DFT results

GW (G0W0 from HSE06) run on Ge2 Se1 Te1 (Pmn2₁, No. 31), (010) plane strained biaxially by +2.4%, remaining dimensions unchanged finished: calculated band gap = 1.20 eV
r²SCAN run on Cr2 Hf1 N5 Ti2 (R3m, No. 160), 10% unlike-species pairs, R3m ordering (remark: not the ground state) finished: calculated band gap = 0.00 eV
GGA-PBEsol run on RuAl2B2 (P4/mbm) finished: calculated band gap = 0.00 eV
HSE12s run on Cu1 Ir3 Ni3 (Cm, No. 8) finished: calculated band gap = 0.00 eV
r²SCAN run on Cd3 Hg2 Se3 Te2 (R3m, No. 160), 4 GPa finished: calculated band gap = 0.00 eV
vdW-DF-C09 run on O10 Sr4 Ti3 (I4/mmm, No. 139) finished: calculated band gap = 1.84 eV [measured: O10 Sr4 Ti3 (I4/mmm): band gap = 3.39 eV (film, 49.3 nm, in the basal plane, ellipsometry and reflectivity)]
MN15-L run on Ba1 Co1 P2 V1 (I-4m2, No. 119), 6 GPa finished: calculated band gap = 0.00 eV
r2SCAN+D3(BJ) run on S3 Se5 W4 (Pm, No. 6), under biaxial strain of -1.6% in the (001) plane finished: calculated band gap = 1.12 eV
rev-vdW-DF2 run on Mo2 Sn1 Te8 Zr1 (P2/m, No. 10), 4 GPa finished: calculated band gap = 0.00 eV
MVS run on Bi2 Ca2 Cs1 K1 (P4mm, No. 99) finished: calculated band gap = 2.16 eV
HSE06+D3(BJ) run on C₄H₆N₄O₃Se₂ (P-1, No. 2) finished: calculated band gap = 4.30 eV
GW (G0W0 from r2SCAN) run on C₁₈H₁₂ClN₃O₃ (P-1, No. 2), 8 GPa finished: calculated band gap = 3.44 eV